DFT results

rutile TiO2, (100)-plane biaxial strain: +2.4% | PBE | V/N 10.9 Å³ per atom [measured: unstrained TiO2 (P42/mnm): volume = 10.41 Å³/atom (diffraction)]
In2Al2PBi3 [Pmm2], (010)-plane biaxial strain: +2.4% | MACE-MPA-0 (machine-learned potential) | V/N 33.1 Å³ per atom
Hg2ZnTe3 [C2], +1% [100] uniaxial strain | PET-OMat-S+D3(BJ) (machine-learned potential) | V/N 29.0 Å³ per atom
CsCl-type CoHf | PBE (remark: not the ground state) | V/N 15.9 Å³ per atom [measured: volume = 15.84 Å³/atom (diffraction)]
GeSiN2O [Cc] | PBEsol | V/N 12.9 Å³ per atom
W4Se7Te [Cm], +1.2% biaxial strain in the (100) plane | PBE+D3(BJ) | V/N 20.8 Å³ per atom
Ru3PtRh2 [P3m1], -2% biaxial strain in the (0001) plane | LDA | V/N 13.1 Å³ per atom
PbSnSTe [P4/mmm] | revTPSS | V/N 29.6 Å³ per atom
Na2CoSnO4 [C2/m] | PET-OMat-S (machine-learned potential) | V/N 11.8 Å³ per atom
NaCl-type ScAs | r²SCAN | V/N 20.6 Å³ per atom [measured: volume = 20.39 Å³/atom (diffraction)]
GeSi2O6 [C2], (001)-plane biaxial strain: +0.8% | PBE | V/N 13.8 Å³ per atom
rock-salt HfN [Fm-3m], P = 4 GPa | CHGNet 0.3.0 (machine-learned potential) | V/N 11.5 Å³ per atom [measured: HfN (Fm-3m) at ambient pressure: volume = 11.53 Å³/atom (diffraction)]
SiGe3C4 [P-43m], -1% uniaxial strain along [001] | r2SCAN+D3(BJ) | V/N 11.3 Å³ per atom
rock-salt SrSe [Fm-3m] | PBE | V/N 31.3 Å³ per atom [measured: volume = 30.23 Å³/atom (diffraction)]
fcc Au | revPBE | V/N 18.3 Å³ per atom [measured: volume = 16.96 Å³/atom (diffraction)]
ordered Hf0.75Zr0.25N [Pm-3m] | PBE | V/N 11.8 Å³ per atom
NiZnInSb [P3m1] | SevenNet-0 (machine-learned potential) | V/N 19.6 Å³ per atom
CrB-type CaSi [Cmcm], at 4 GPa | PET-OMat-S (machine-learned potential) | V/N 22.3 Å³ per atom [measured: CaSi (Cmcm) at ambient pressure: volume = 24.22 Å³/atom (diffraction)]
fcc Ir [Fm-3m] | PBE | V/N 14.4 Å³ per atom [measured: volume = 14.15 Å³/atom (diffraction)]
ordered Ta0.5Nb0.5Ge [R-3m] | PBEsol | V/N 17.5 Å³ per atom
ZrTiSi2 [Pmn21], -2.4% biaxial strain in the (001) plane | PBE | V/N 15.8 Å³ per atom
fcc Ti | revPBE | V/N 17.8 Å³ per atom [measured: Ti (P63/mmc): volume = 17.66 Å³/atom (diffraction)]
CsLiO [P63/mmc] | LDA | V/N 16.1 Å³ per atom
rock-salt YS [Fm-3m] | r²SCAN | V/N 21.0 Å³ per atom [measured: volume = 20.65 Å³/atom (diffraction)]